r2SCAN predicts that Sr$_{2}$Mg$_{2}$ZnIn$_{3}$Si$_{4}$ [Cm] has a volume of 23 Å³ per atom.

PBEsol predicts that cobalt nickel vanadium selenide (CoNiV$_{4}$Se$_{8}$) [P$\bar{1}$] (at 15 GPa) has a volume of 15 Å³ per atom.

r2SCAN+D3(BJ) gives S [Cmcm] (at 3 GPa) a volume of 21 Å³ per atom. Measurements on S (Fddd) at ambient pressure find a volume of 25.32 Å³/atom (diffraction).

r2SCAN predicts that Lu2Zr2S7 [Fd-3m] has a volume of 23 Å³ per atom.